Calculated properties

Sc, film, in (111) orientation,, about 8 Å thick, with Ti for the outermost Sc
functional: r²SCAN
calculated band gap: 0.00 eV

RuAl2 in P-3m1, (10-10) surface, 14.8 Å film
functional: GGA-PBE
calculated band gap: 0.00 eV
expt.: bulk RuAl2 (Fddd): band gap 0.3 eV (polycrystal, 95% dense, Arrhenius fit of resistivity above 500 K)